DFT results

Q: What does DFT-r2SCAN give for ordered In0.6Ga0.4P0.2As0.8 (No. 44)?
A: The volume is 25.5 Å³/atom.

Q: What does DFT-r2SCAN give for Pb substituting for Nb (4-fold site) in Nb5Si3 (Fmmm) (1 in 20)?
A: The density of states within about 0.4 eV of the Fermi level is 0.430 states/eV per atom.

Q: What does DFT-r2SCAN give for the (001) surface of Mn5Co6Si (Immm) (17.8 Å film)?
A: The work function is 4.63 eV.

Task: estimate the DFT (LDA) result for YLuS3 (No. 63).
Answer: volume 20.6 Å³/atom

Task: estimate the DFT-PBEsol result for a Ge-for-P substitution (site 2 of 2) in GaAl6P4As3 (No. 44) (1 out of 8).
Answer: substitution energy 2.20 eV

Task: estimate the DFT-HSE06 result for the (010) surface of TiAu9 (C2/m) (6.0 Å film).
Answer: work function 4.87 eV

Task: estimate the TM result for the TiCoGa2 (001) surface (No. 63) (9.2-Å-thick slab) (remark: doubtful: it includes the strain energy of another functional's geometry).
Answer: surface energy 2.23 J/m2

Q: What does GAM give for a neutral As vacancy (site 3 of 5) in ordered GaP0.375As0.625 (No. 160) (48-atom cell, chemical potentials of the pure elements) (remark: doubtful: it includes the strain energy of another functional's geometry)?
A: The formation energy is 2.52 eV.

Q: What does MACE-MPA-0 (machine-learned potential) give for MgPdNiIn (No. 216)?
A: The formation energy is -0.42 eV/atom.

Q: What does rev-vdW-DF2 give for Ni5SnSe2 (No. 69)?
A: The density of states within about 0.4 eV of the Fermi level is 0.622 states/eV per atom.

Task: estimate the DFT-PBEsol result for Ni3Cu2Al5 (No. 65).
Answer: volume 12.2 Å³/atom

Task: estimate the r2SCAN+SOC result for the IrRh3 (110) surface (No. 47) (6.6-Å-thick slab).
Answer: surface energy 2.31 J/m2

Q: What does DFT-HSE06 give for Ti2NbGe2 (No. 127) (remark: doubtful: it includes the strain energy of another functional's geometry)?
A: The formation energy is -0.72 eV/atom.

Q: What does DFT-PBEsol give for Mg8Pt2Bi3 (No. 65)?
A: The lattice constant a is 8.949 Å, the lattice constant b is 14.91 Å, the lattice constant c is 4.562 Å, the density is 6.612 g/cm³, the mean distance to the nearest neighbour is 2.776 Å and the shortest distance between two atoms is 2.671 Å.

Q: What does PET-OMAD-S (machine-learned potential) give for the Au2CuSn3 (100) surface (No. 12) (13.0-Å-thick slab)?
A: The surface energy is 0.89 J/m2.

Task: estimate the PET-OMAD-S (machine-learned potential) result for the CdSnWO6 (100) surface (No. 102) (4.8-Å-thick slab).
Answer: surface energy 0.85 J/m2

Q: What does PET-MAD-S 1.6 (machine-learned potential) give for a Na-for-Ca substitution in Ba2CaTaO6 (No. 12) (1 out of 4)?
A: The substitution energy is 5.26 eV.

Task: estimate the PBEsol+DMFT result for a neutral Sc vacancy in ScRhNi4 (No. 216) (24-atom host supercell).
Answer: largest lasting moment of a d shell in the paramagnet 0.300 μB and largest instantaneous moment of a d shell 1.212 μB

Q: What does DFT-HSE06 give for SrAu2Al2 (No. 139)?
A: The density of states within about 0.2 eV of the Fermi level is 0.417 states/eV per atom.

Q: What does BEEF-vdW give for Ta4Mo3 (R3m)?
A: The calculated band gap is 0.00 eV.

Task: estimate the HISS result for the L12 PdCu3 (311) surface (5.5-Å-thick slab) (remark: doubtful).
Answer: density of states within about 0.2 eV of the Fermi level 0.211 states/eV per atom

Task: estimate the DFT (LDA) result for the BaScAuTe3 (010) surface (No. 11) (13.0-Å-thick slab).
Answer: ionization energy 4.84 eV

Task: estimate the SevenNet-0 (machine-learned potential) result for hexagonal magnesium diboride.
Answer: volume 9.6 Å³/atom
When it is measured, the volume is 9.68 Å³/atom (diffraction).

Task: estimate the HISS result for the (10-11) surface of Ni2Se3 (R-3c) (10.0 Å film).
Answer: calculated band gap 0.00 eV